{"formula": "In3GaSe3S", "sg": "Cm", "case": "at 2 GPa", "xc": "r²SCAN0", "calculated band gap [eV]": 2.19}
{"formula": "TiAg2BaF8", "sg": "P2/m", "case": "+0.75% (100) biaxial strain", "xc": "B3PW91", "calculated band gap [eV]": 3.97}
{"formula": "Pt4Hf", "sg": "I4/m", "xc": "HSEsol", "calculated band gap [eV]": 0.00}
{"formula": "silver(III) oxide (Ag2O3)", "sg": "Fdd2", "xc": "r2SCAN", "calculated band gap [eV]": 0.71}
{"formula": "MoN2", "sg": "P63/mmc", "case": "+1.6% uniaxial strain along [1-100]", "xc": "HLE17", "calculated band gap [eV]": 1.01}
{"formula": "Ga2CuAsS2", "sg": "I-4m2", "xc": "r²SCAN+D3(BJ)+SOC", "calculated band gap [eV]": 0.45}
{"formula": "HfSe2", "sg": "R-3m", "xc": "HSE06", "calculated band gap [eV]": 1.03, "lab value": "HfSe2 (P-3m1): band gap = 1.0 eV (295 K, scanning tunnelling spectroscopy)"}
{"formula": "Nb2Hf2CN3", "sg": "P-3m1", "xc": "HSE03", "calculated band gap [eV]": 0.00}
{"formula": "PbSnIn7", "sg": "P312", "xc": "HSE12s+SOC", "calculated band gap [eV]": 0.00}
{"formula": "V6MoW3", "sg": "Amm2", "case": "on the lattice of Nb6MoW3", "xc": "PBEsol", "calculated band gap [eV]": 0.00}
{"formula": "SnSc2O5", "sg": "Cmc2_1", "xc": "HSE12", "calculated band gap [eV]": 3.93}
{"formula": "RuK2O2F", "sg": "P-3m1", "xc": "LDA (VWN)", "calculated band gap [eV]": 0.00}